Computed values

the study of adsorption in HSE06+D4 (starting from r2SCAN+rVV10's structures) run on Ge5Te6 [R-3m], (0001) surface finished: HSE06-D4 adsorption energy of CO = -0.07 eV
r2SCANh run on Mg7CdZn8Si16As32 [I-4] finished: average volume per atom = 22.4 Å³ per atom
HSE06+D3 run on chalcopyrite MgSiAs2 finished: calculated Eg (direct) = 1.68 eV, density = 3.74 g/cm3, decomposition energy (negative if stable) = -5 meV atom⁻¹; vs measured: band gap 1.83 eV
DFT-r2SCAN run on Li2 Mg1 Se4 Si1 [Pmn21, no. 31] finished: average volume per atom = 23.6 Å³ per atom
DFT-r2SCAN run on Ba7 In3 O2 [Cmmm, no. 65] (remark: the magnetic order is undecided) finished: maximum local moment m_max = 0.17 μ_B, magnetisation μ0M = 0.02 T, magnitude of the spin polarisation P at the Fermi energy = 35 %
DFT-r2SCAN run on N1 Zr2 [P-3m1, no. 164] finished: shear elastic modulus = 72 GPa, elastic modulus = 189 GPa
TASK run on olivine-type LiScGeO4 finished: calculated Eg^dir − Eg (TASK) = 0.05 eV
the study of doping limits (r2SCAN, against HSE06's band edges) run on double perovskite Ca2LuNbO6 finished: depth of the n-type pinning level below the bottom of the conduction band = 0.73 eV